| Compound | Space group | System | Method | Remark | Cell volume per atom [Å³/atom] | lab value |
|---|---|---|---|---|---|---|
| HfCd | P4/nmm | - | DFT (PBE) | - | 21.8 | - |
| Si<sub>2</sub>GeO<sub>6</sub> | C222 | -0.8% equibiaxial strain in (001) | PET-OMat-S (machine-learned potential) | - | 14.8 | - |
| Ba<sub>3</sub>Hf<sub>3</sub>Al<sub>2</sub> | P-4m2 | at 6 gigapascals | DFT (PBEsol) | - | 24.6 | - |
| Zn<sub>4</sub>S<sub>3</sub>Se | P3m1 | uniaxially strained by +2% along [11-20] | DFT (PBEsol) | - | 20.2 | - |
| YSc3AlN5 | Imm2 | -1.2% biaxial strain in the (010) plane | MACE-MPA-0 (machine-learned potential) | - | 11.4 | - |
| HfTaNb2N4 | P2/m | at 5 GPa | DFT (PBEsol) | - | 10.6 | - |
| defect chalcopyrite mercury indium selenide | - | - | DFT (r2SCAN) | - | 29.5 | volume 28.00 Å³/atom (diffraction) |
| wurtzite indium monophosphide | P6<sub>3</sub>mc | - | DFT (PBE) | - | 26.4 | InP (F-43m): volume 25.41 Å³/atom (diffraction) |
| LiPd<sub>2</sub>Pb | Fm-3m | - | DFT (r2SCAN) | - | 16.6 | volume 16.26 Å³/atom (diffraction) |
| LiFeAs<sub>2</sub>O<sub>7</sub> | C2 | - | DFT (PBEsol) | - | 11.7 | - |
| BaCuZrO<sub>4</sub> | I4mm | at 8 gigapascals | DFT (PBE) | - | 13.1 | - |
| LiPt<sub>6</sub>Pd | P4/mmm | uniaxially strained by -3% along [001] | DFT (PBEsol) | - | 14.3 | - |
| Al<sub>3</sub>B<sub>2</sub>P<sub>3</sub>Sb<sub>2</sub> | R3m | at 4 gigapascals | revPBE | - | 19.5 | - |
| carborundum (SiC) | Pmma | - | DFT (PBE) | - | 11.0 | SiC (R3m): volume 10.36 Å³/atom (diffraction) |
| Zr4CSb4 | I4/mmm | - | DFT (PBEsol) | - | 29.9 | - |
| Zn3S2Se | P3m1 | +3% biaxial strain in the (0001) plane | DFT (PBEsol) | - | 21.0 | - |
| SnSi<sub>2</sub> | Fm-3m | - | GFN1-xTB (tight binding) | - | 21.8 | - |
| NaBiHf<sub>2</sub>O<sub>6</sub> | Fm-3m | - | DFT (r2SCAN) | - | 13.5 | - |
| Sr<sub>2</sub>TiRuO<sub>6</sub> | I4/m | uniaxially strained by +3% along [001] | DFT (PBEsol) | - | 12.0 | - |
| Zr6TiN7 | R-3m | +0.5% biaxial strain in the (0001) plane | PET-OMat-S (machine-learned potential) | - | 11.8 | - |
| MgHg<sub>3</sub>S<sub>4</sub> | Pm | - | DFT (r2SCAN) | - | 25.2 | - |
| BST 50/50 (BaSrTi<sub>2</sub>O<sub>6</sub>) | Pmm2 | - | PET-OMat-S+D3(BJ) (machine-learned potential) | doubtful: the cell's symmetry or starting geometry may have kept it from a lower structure | 12.5 | - |
| ZrCo<sub>3</sub>B<sub>2</sub> | P6/mmm | - | DFT (PBE) | - | 10.3 | volume 10.39 Å³/atom (diffraction) |
| BaGa<sub>2</sub>As<sub>2</sub> | P2<sub>1</sub>/c | -1.5% equibiaxial strain in (010) | DFT (PBEsol) | - | 24.9 | unstrained BaGa2As2 (P21/c): volume 25.62 Å³/atom (200 K, diffraction) |